ordered NbW0.5Mo4.5 (No. 71)
functional: DFT (PBEsol)
transverse sound velocity v_t of the polycrystalline aggregate: 3.364 km/s
elastic-constant Debye temperature T_D: 447.1 K

KCaI3 (R-3)
functional: DFT (PBEsol)
remark: doubtful
harmonic mean of the directional hole effective masses: 1.014 m₀

stibnite antimony(III) sulfide, +3% (001) biaxial strain
functional: r²SCAN+D4
mean atomic volume: 25.8 Å3/atom
experiment: unstrained Sb2S3 (Pnma): volume 24.37 Å³/atom (diffraction)

AlGa2In3As6 (No. 25)
functional: r2SCAN meta-GGA
m_e*: 0.04 m₀